Experimentally, RbI (Fm-3m) has a band gap of 6.3 eV (rock salt, mostly low-temperature values). According to G₀W₀@r2SCAN, plus r2SCAN's shift by spin-orbit coupling, NaCl-type RbI (based on the r²SCAN-rVV10 crystal structure) has a calculated band gap of 6.20 eV.
In experiments on ZnGeAs2 (I-42d), the band gap is 1.15 eV (chalcopyrite, 300 K). At the G₀W₀@PBE level, chalcopyrite ZnGeAs2 in I-42d (structure relaxed at the r²SCAN level) shows a calculated band gap of 0.72 eV.
At the QSGW level, NaInTe2 in I4/mcm (based on the r²SCAN-rVV10 crystal structure) shows a calculated band gap of 1.97 eV.
Experiment gives LiInTe2 (I-42d) a band gap of 1.5 eV (tetragonal, direct). According to HSE06, chalcopyrite LiInTe2 has a calculated band gap of 2.29 eV.
At the revPBE+D3 level, Cs2In2(Te4O10)(TeO3)2 in P-1 shows a calculated band gap of 3.07 eV.
Experiment gives GaV4Se8 (F-43m) a band gap of 0.17 eV (cubic lacunar spinel, single crystal, 300 K, infrared reflectivity). According to HSE06, lacunar spinel GaV4Se8 in F-43m (structure relaxed at the r²SCAN level) has a calculated band gap of 0.40 eV.
Experiment gives MgSiP2 (I-42d) a band gap of 2.34 eV (chalcopyrite, UV-vis-NIR transmittance). At the PBE0 level, chalcopyrite MgSiP2 shows a calculated band gap of 2.66 eV.
In experiments on HfO2 (P21/c), the band gap is 5.8 eV (monoclinic). According to G₀W₀@HSE06, monoclinic HfO2 in P21/c (structure relaxed at the r²SCAN level) has a calculated band gap of 6.60 eV.
Measurements on K2FeGe3Se8 (P21) find a band gap of 1.95 eV (monoclinic). At the B3LYP level, K2FeGe3Se8 in P21 (on the r2SCAN+rVV10 structure) shows a calculated band gap of 2.39 eV.
At the LDA level, La4FeSb2Se10 in Pbcm shows a calculated band gap of 0.08 eV.
As measured, HgGa2S4 (I-4) has a band gap of 2.84 eV (defect chalcopyrite, 298 K). At the DD-r2SCANH with spin-orbit coupling level, defect chalcopyrite HgGa2S4 (structure relaxed at the r²SCAN level) shows a calculated band gap of 3.01 eV.
Measurements on BeS (F-43m) find a band gap of 5.5 eV. At the r2SCAN+rVV10 level, B3 BeS shows a calculated band gap of 3.52 eV.
In experiments on ZnAs2 (P21/c), the band gap is 1.05 eV (monoclinic, exciton optical spectroscopy). According to revPBE, ZnAs2 in P21/c has a calculated band gap of 0.27 eV.
At the r2SCAN0 level, K2B4O7 in P-1 shows a calculated band gap of 7.70 eV.
In the lab, Ba2BiInS5 (Cmc21) shows an optical gap of 1.55 eV (powder, 298 K, diffuse reflectance). According to r2SCAN+rVV10's gap plus its shift to 300 K, by r2SCAN's harmonic phonons, and in part a learned potential's expansion of a structure that it relaxed and DFT didn't, Ba2BiInS5 in Cmc21 (based on the r²SCAN-rVV10 crystal structure) has a calculated band gap of 1.51 eV.
At the HSE06 level, Tb3Fe5O12 in Ia-3d (remark: 4f levels left out) shows a calculated band gap of 3.17 eV.